Calculated properties

formula & symmetry & case & functional & remark & result & expt. \\
\hline
KTaO3 & Pm-3m & - & DFT-PBEsol & - & volumetric mass density 7.006 g/cm³; average nearest-neighbor distance ⟨dNN⟩ 2.160 Å; a-axis length 3.990 Å; mean distance between the tantalum site and the 6 closest atoms 1.995 Å & density = 7.012 g/cm³ (cubic perovskite), a = 3.989 Å (single crystal) \\
Cd3In & No. 71 & uniaxially strained by +1.6% along [100] & DFT-PBEsol & - & density of states within about 0.2 eV of the Fermi energy 0.334 states/eV per atom; applied uniaxial stress (σ > 0 for tension) 1.389 GPa & - \\
BiPb2S6Ta & No. 12 & - & RPBE & - & mh* (harmonic average over directions) 0.441 m₀ & - \\
HfO8Ta3 & No. 47 & - & optB88-vdW & doubtful: it includes the strain energy of another functional's geometry & formation energy -3.2 eV/atom & - \\
Se4SnZr & No. 12 & - & rVV10 & doubtful & density of states within about 0.2 eV of the Fermi energy 0.238 states/eV per atom & - \\
AlHO2 & No. 58 & - & PBEsol+D3 & doubtful: it includes the strain energy of another functional's geometry & energy difference ΔE with respect to the Pnma phase -2.03 meV/atom & - \\
BrN2ScV2 & No. 187 & uniaxially strained by +4.5% along [1-100] & optB88-vdW & - & computed bandgap energy 0.0 eV & - \\
FeSi-type RuSi & - & - & PBE0@PBE & - & computed min. direct gap 1.284 eV & band gap = 0.31 eV (activated resistivity) \\
NdS & Fm-3m & -2% biaxial strain in the (001) plane & DFT-PBE & - & density of states within about 0.2 eV of the Fermi energy 1.741 states/eV per atom; ⟨vF⟩ 1.371 10⁵ m/s; electron spin polarization in an energy window around EF 83.48 %; largest single-site spin moment (m_max) 3.166 μB; strain energy 12.27 meV/atom; average in-plane stress (tensile positive) -4.143 GPa & - \\
KF & Fm-3m & - & GW (G0W0@PBE) & - & computed bandgap energy 9.8 eV & band gap = 10.8 eV \\
AsBi2In5P2 & No. 8 & - & PET-OMAD-S (machine-learned potential) & - & compression modulus 47 GPa & - \\
Cd3Mg4O7 & No. 44 & uniaxially strained by -1% along [010] & mBJ & - & mh* (harmonic average over directions) 1.779 m₀ & - \\
F4MgSr & No. 36 & (001) plane strained biaxially by +2%, remaining dimensions unchanged & DFT-PBE & - & average nearest-neighbor distance ⟨dNN⟩ 2.094 Å; smallest first-neighbour distance of strontium 2.510 Å; maximum first-shell Sr–neighbour separation r_max 3.005 Å & - \\
GaInS2 & No. 160 & - & r2SCAN+D3(BJ) & without LO-TO splitting & highest Γ-point phonon frequency 335 cm⁻¹ & - \\
AuCdLu6 & No. 200 & - & DFT-PBE & - & volume per atom 26 Å³/atom & - \\
GaTe & - & sheet & RPBE+D3+SOC & - & ionization potential 5.0 eV & - \\
HfN4Zr3 & No. 12 & uniaxially strained by +1.2% along [100] & DFT-PBEsol & - & maximum first-shell Hf–neighbour separation r_max 2.277 Å; average strain perpendicular to the loading direction -0.349 % & - \\
C2SiZr & No. 156 & - & PET-OMAD-S (machine-learned potential) & - & G_VRH 31.76 GPa; Hill-averaged Young's modulus 89.44 GPa; C11 278.5 GPa; C12 94.30 GPa; C13 99.83 GPa; C33 320.1 GPa & - \\
BSi2Ti6 & No. 189 & - & PET-OMAD-S (machine-learned potential) & - & volume per atom 14 Å³/atom & volume = 14.86 Å³/atom (diffraction) \\
C3MoTaW & No. 156 & - & DFT-PBEsol & - & volume per atom 10 Å³/atom & - \\
Hf6CoBi2 & P-62m & +3% biaxial strain in the (0001) plane & DFT-PBE & - & volume per atom 22 Å³/atom & - \\
Mg3O4Pb & No. 107 & - & rev-vdW-DF2 & - & mh* (harmonic average over directions) 1.816 m₀ & - \\
NaBeAs & F-43m & - & DFT-PBE & - & volumetric mass density 3.534 g/cm³; average nearest-neighbor distance ⟨dNN⟩ 2.536 Å; a-axis length 5.857 Å; shortest Be nearest-neighbor distance 2.536 Å & NaBeAs (Ni2In type, P63/mmc): density = 3.16 g/cm³ (directly measured density) \\
stannite Cu2HgSiTe4 & I-42m & -2.4% biaxial strain in the (001) plane & MACE-MPA-0 (machine-learned potential) & - & volume per atom 29 Å³/atom & - \\